At the SevenNet-0 (machine-learned potential) level, LiFeSb in P4/nmm, tetragonal shows a volume of 17 Å³/atom.

According to SevenNet-l3i5 (machine-learned potential), IrPt₃Si₄ in Pm, monoclinic has a volume of 15 Å³/atom.

At the GGA-PBEsol level, InGaAsSb in Pmm2, orthorhombic (+3% (001) biaxial strain) shows a volume of 29 Å³/atom.

At the GGA-PBEsol level, antifluorite K2Se in Fm-3m shows a volume of 37 Å³/atom. Experiment gives it a volume of 37.69 Å³/atom (diffraction).

According to GGA-PBE, CaNi₄S₈ in R3̄m, rhombohedral (remark: not the ground state) has a volume of 20 Å³/atom.

At the GGA-PBE level, CdI2-type palladium ditelluride shows a volume of 25 Å³/atom. In experiments on it, the volume is 23.90 Å³/atom (113 K, diffraction).

At the RPBE+D3 level, CuAu-I GaAlAs₂ shows a volume of 23 Å³/atom.

According to GGA-PBE, Ba₃Ti₂SnO₉ in Cmmm, orthorhombic (at 10 GPa) has a volume of 13 Å³/atom.

At the revPBE+D3(BJ) level, indium monotelluride in P6₃/mmc, hexagonal shows a volume of 35 Å³/atom. In experiments on InTe (Fm-3m), the volume is 29.22 Å³/atom (diffraction).

At the r²SCAN level, HfZr3O8 in R-3m shows a volume of 11 Å³/atom.

According to GGA-PBEsol, CdHgSeTe in P3m1, trigonal has a volume of 31 Å³/atom.

According to r²SCAN, wurtzite-derived zinc silicon nitride (+1.5% uniaxial strain parallel to [100]) has a volume of 10 Å³/atom.

According to GGA-PBE, Mn2SeTe in P2/m has a volume of 22 Å³/atom.

At the r²SCAN+rVV10 level, Al₃B₅As₈ in Pm, monoclinic (at 6 GPa) shows a volume of 16 Å³/atom.

According to GGA-PBEsol, Ag₃Cu₂NiSn₂ in Amm2, orthorhombic has a volume of 16 Å³/atom.

According to GGA-PBEsol, BaCaSb4O12 in P-31m (-0.8% biaxial strain in the (0001) plane) has a volume of 15 Å³/atom.

According to GGA-PBE, Na₆AsPSe₈ in P4̄, tetragonal has a volume of 25 Å³/atom.

At the PET-OMAD-S (machine-learned potential) level, RuNbN2 in P3m1 (at 3 GPa) shows a volume of 12 Å³/atom.

According to PET-OMat-S (machine-learned potential), BaFe2P2 in I4/mmm (at 10 GPa) has a volume of 16 Å³/atom. When BaFe2P2 (I4/mmm) at ambient pressure is measured, the volume is 18.35 Å³/atom (diffraction).

According to SevenNet-0 (machine-learned potential), MnNi₂Sb in P6₃/mmc, hexagonal has a volume of 15 Å³/atom. Measurements on MnNi2Sb (Fm-3m) find a volume of 13.50 Å³/atom (diffraction).

According to GGA-PBEsol, Ti₅Al₂C₃ MAX phase (+3% (0001) biaxial strain) has a volume of 14 Å³/atom.

According to GGA-PBEsol, Cu₂GaAlO₄ in P3̄m1, trigonal has a volume of 10 Å³/atom.

At the SevenNet-0 (machine-learned potential) level, KAg₂AsO₄ in I4̄2m, tetragonal shows a volume of 16 Å³/atom. Experiment gives it a volume of 15.42 Å³/atom (293 K, diffraction).

At the MS2 level, B2 AlRu in Pm-3m shows a volume of 13 Å³/atom. Experiment gives AlRu (Pm-3m) a volume of 13.39 Å³/atom (diffraction).

According to MACE-MPA-0 (machine-learned potential), Cs₄Cl₃Br in Pmmm, orthorhombic has a volume of 38 Å³/atom.

According to SevenNet-l3i5 (machine-learned potential), SiSn in P3m1 (-0.5% biaxial strain in the (0001) plane) has a volume of 28 Å³/atom.

According to SevenNet-l3i5 (machine-learned potential), AuBiS₄ in P2/m, monoclinic has a volume of 25 Å³/atom.

At the MACE-MPA-0 (machine-learned potential) level, ferroelectric orthorhombic hafnium oxide (+0.5% uniaxial strain parallel to [100]) shows a volume of 11 Å³/atom. In the lab, unstrained HfO2 (P21/c) shows a volume of 11.53 Å³/atom (diffraction).

According to PBE+D3(BJ), Ruddlesden–Popper LiLaTiO₄ has a volume of 12 Å³/atom. Measurements on it find a volume of 12.28 Å³/atom (diffraction).

According to PET-OMat-S (machine-learned potential), YInGaN₃ in C2/m, monoclinic has a volume of 13 Å³/atom.

At the LDA level, Ga₄PN₃ in P4̄3m, cubic (at 5 GPa) shows a volume of 13 Å³/atom.

According to PBE+D4, 3C-silicon carbide in F4̄3m, cubic has a volume of 10 Å³/atom. When SiC (F-43m) is measured, the volume is 10.35 Å³/atom (diffraction).